Calculated properties

When Ni₄ZrSb (space group F-43m, No. 216) (biaxial ε_∥ = +2.4%, (001) plane) is calculated with HSE03, the magnetization M is 0.20 μ_B/atom.

We ran PBEsol on UAs (space group P6₃/mmc, No. 194) and found that its cell volume per atom is 29.0 Å^3/atom. Experiment gives UAs (Fm-3m) a volume of 23.96 Å³/atom (diffraction).

We ran mBEEF on Ba2PbTe3 (space group P-3m1) and found that its E_form is -1.49 eV atom⁻¹.

When Ge3Te4 (space group R-3m) (at 2 GPa) is calculated with rev-vdW-DF2 (remark: doubtful), the DOS near E_F (about ±0.2 eV) is 0.536 states/eV per atom.

When Pd₅Ni₅V₂ (space group Pmmm, No. 47) is calculated with PBEsol, the calculated energy band gap is 0.00 eV.

When GaMo₄GeC₂ (space group P-6m2, No. 187) is calculated with MACE-MPA-0 (machine-learned potential), the cell volume per atom is 13.1 Å^3/atom.

When Hg₃Cs₃P₂ (space group R-3m, No. 166) is calculated with mTASK, the DOS near E_F (about ±0.2 eV) is 0.899 states/eV per atom.

When Hg₄CdMgS₆ (space group Cm, No. 8) (-0.8% uniaxial deformation along [100]) is calculated with HSE06, the lattice parameter along the a axis is 7.142 Å, the b lattice parameter is 12.52 Å, the cell length c is 6.799 Å, the mass per unit volume is 6.182 g/cm^3, the average distance from each atom to its closest neighbor is 2.513 Å and the minimum first-shell distance around S is 2.455 Å.